DFT results

1. Li2(OH)At (space group Pnma): HSE06 computed bandgap 4.33 eV
2. ordered Ba₀.₇₅Sr₀.₂₅F₂ (space group I4/mmm): HSE06 computed bandgap 8.67 eV
3. LiTbSe₂ (lithium terbium selenide) (space group R-3m): GW (G₀W₀@r2SCAN) (remark: 4f levels left out) computed bandgap 3.02 eV
4. intermetallic Sr₂PtAgZn₆ (space group C2/m): r2SCAN computed bandgap 0.00 eV
5. ordered Hf₀.₅Zr₀.₅O₂ (space group P-4m2): HSE06 computed bandgap 5.96 eV
6. BiCoSe (bismuth cobalt selenide) (space group P2₁3): HSE06 computed bandgap 0.82 eV
7. Cs₃Ca₂CdCl₉ (cesium calcium cadmium chloride) (space group P-3m1): HSE06 computed bandgap 5.93 eV
8. Bi₂PtIrO₈ (bismuth platinum iridium oxide) (space group P2/m): HSE06 computed bandgap 0.00 eV
9. YRuO₄ (yttrium ruthenium oxide) (space group P2₁/c): HSE06 computed bandgap 1.89 eV
10. Sb₂SeBr (space group R-3m): HSE06 computed bandgap 0.21 eV
11. Cs₂NpI₂Br₄ (space group I4/mmm): HSE06 computed bandgap 2.53 eV
12. BiAs (space group R3m): HSE06 computed bandgap 0.00 eV
13. TlNpSn₂Cl₈ (thallium neptunium tin chloride) (space group P-1): HSE06 computed bandgap 3.27 eV
14. K₂UTe₂Se (space group C2/m): HSE06 computed bandgap 1.95 eV
15. Rb₃Ce(AsO₄)₂ (space group P-3m1): r2SCAN+U computed bandgap 2.12 eV
16. Ca₅P₉ (calcium phosphide) (space group Fdd2): HSE06 computed bandgap 0.00 eV
17. iron indium sulfide (space group I-42m): HSE06 computed bandgap 2.06 eV [measured: FeIn2S4 (alloy, Fd-3m): band gap 1.38 eV (300 K, optical transmission)]
18. NaAgCaF₄ (sodium silver calcium fluoride) (space group Imma): r2SCAN computed bandgap 2.97 eV
19. Eu2VO4(SO4) (space group I-4m2): HSE06 computed bandgap 0.27 eV
20. BaPdCl₆ (barium palladium chloride) (space group C2/c): HSE06 computed bandgap 2.33 eV
21. CeGdO₂I₂ (space group P4mm): HSE06 computed bandgap 3.60 eV
22. neodymium tantalate (space group P2₁/c): HSE06 (remark: 4f levels left out) computed bandgap 5.21 eV
23. AlTa₃(PO₄)₆ (space group R3): HSE06 computed bandgap 5.36 eV
24. Ba₃V₄(PO₄)₆ (space group P2₁): r2SCAN+U computed bandgap 1.43 eV